Simulation summary

SrAuH3 (strontium gold hydride) [R3m] by HSE06 → volume 14.6 Å³ per atom
RbHg2InSe4 (rubidium mercury indium selenide) [I222] by vdW-DF3-opt2 → mean electron mass 0.25 electron masses
In2Al2AsSb3 [R3m] by PET-MAD-S 1.6 (machine-learned potential) (remark: without LO-TO splitting) → top optical phonon 352 cm⁻¹
Sr-Pb-Bi compound SrPb2Bi [P4/mmm] by HSE06 → calculated band gap 0.00 eV
Al4P3As [P3m1] by SevenNet-l3i5+D3(BJ) (machine-learned potential) → energy of formation -0.55 eV per atom
lithium potassium tungstate (KLiWO4) [I-4] by GW (G0W0@r²SCAN) → calculated band gap 7.46 eV
Ta-In compound TaIn3 [I4/mmm] by PBEsol → lowest optical phonon at the zone centre (negative if imaginary) 76.16 cm⁻¹
Li2InGaO4 [I-4], at 3 GPa by HSE06 → volume 11.4 Å³ per atom
Ag2CuAsTe4 [I-4], under biaxial strain of +2% in the (110) plane, other dimensions fixed by HSE06 → energy relative to the unstrained cell 7.069 meV/atom, mean in-plane stress, positive in tension 1.804 GPa
HfZrCSb [P63mc] by r2SCAN → lattice constant a 3.442 Å, lattice constant c 13.79 Å, density 9.470 g/cm³, mean distance to the nearest neighbour 2.484 Å
Mg-Au-Sn compound MgAu2Sn [P4/mmm] by HSE06 → calculated band gap 0.00 eV
Mo6RhAl [Pm-3] by PBEsol → volume 14.9 Å³ per atom
Zr-Pb compound ZrPb2 [Cmcm] by r2SCAN → density of states within about 0.2 eV of the Fermi level 0.355 states/eV per atom
Zn-Zr-Ti compound ZnZr2Ti [P4/mmm] by PBEsol (remark: doubtful: it relaxed to a cell whose proportions differ from the given one's by over 8%) → density of states within about 0.2 eV of the Fermi level 1.038 states/eV per atom, mean Fermi velocity 2.742 10⁵ m/s, shear modulus (Hill average) 36.69 GPa, Young's modulus (Hill average) 98.84 GPa, elastic constant C11 149.9 GPa, elastic constant C12 68.58 GPa
A15 Nb3Ir by r2SCAN → density 11.45 g/cm³, mean distance to the nearest neighbour 2.651 Å, lattice constant a 5.150 Å, mean distance from Ir to its 12 nearest neighbours 2.879 Å [measured: density = 11.52 g/cm³, a = 5.135 Å (experimental value quoted from ICSD 640833)]
γ-CuI [F-43m] by QSGW → calculated smallest direct gap 3.475 eV [measured: band gap = 3.1 eV (approximate value)]
Na2CdO2 (sodium cadmium oxide) [I4/mmm] by PET-OMat-S (machine-learned potential) → lowest optical phonon at the zone centre (negative if imaginary) 107.5 cm⁻¹, mean lattice thermal conductivity at 300 K 4.244 W/(m K), lattice thermal conductivity across the c axis at 300 K 4.004 W/(m K), lattice thermal conductivity along the c axis at 300 K 4.725 W/(m K), mean lattice thermal conductivity at 300 K with a single isotope of each element 4.297 W/(m K)
Hf2CrN3 (hafnium chromium nitride) [Immm] by HSE06 → energy of formation -1.39 eV per atom
PtPdTe3S [P3m1] by r²SCAN+D3(BJ) (remark: without LO-TO splitting) → top optical phonon 247 cm⁻¹
MgCdSe2 (magnesium cadmium selenide) [R3m], lattice parameters set to MgZnSe2 values by optB88-vdW → calculated band gap 1.56 eV
Co-Pt-Ni compound Co4PtNi [P6/mmm] by HSE06 → net moment 1.54 μB per atom
Sr5MgO6 (strontium magnesium oxide) [C2/m] by HSE06 → calculated band gap 4.90 eV
Cd5Se3Te2 [Imm2], under biaxial strain of +0.8% in the (010) plane by DD-r²SCANH+SOC → calculated smallest direct gap 1.423 eV [measured: CdSe0.6Te0.4 (hexagonal, P63mc): band gap = 1.55 eV (film, optical absorption)]
Rh2ZnSi2 [P4/mbm] by LDA → density of states within about 0.2 eV of the Fermi level 0.395 states/eV per atom
Pb2TeI2 [R-3m] by optB88-vdW (remark: without LO-TO splitting) → top optical phonon 112 cm⁻¹
Cs2Rb2BeAsP [R3m], under biaxial strain of +1.5% in the (0001) plane by PBEsol → calculated band gap 0.76 eV
ScCo3B2 [P6/mmm] by WC → density of states within about 0.2 eV of the Fermi level 0.531 states/eV per atom
bismuth disulfide (BiS2) [P-1], lattice parameters set to BiSe2 values by rVV10 → mean distance to the nearest neighbour 2.473 Å, mean distance from the S site to its first shell of neighbours 2.954 Å
Co2NiFe3 [C2/m] by RPA@PBEsol (remark: doubtful: it includes the strain energy of another functional's geometry) → energy of formation -0.04 eV per atom
MgPd2Sn [Fm-3m] by PET-MAD-S 1.6 (machine-learned potential) → lowest optical phonon at the zone centre (negative if imaginary) 83.57 cm⁻¹
CdHfN2 (cadmium hafnium nitride) [R-3m] by revTPSS → mean electron mass 0.20 electron masses
wurtzite-kesterite silver zinc tin sulfide by PET-MAD-S 1.6 (machine-learned potential) → lowest optical phonon at the zone centre (negative if imaginary) 28.81 cm⁻¹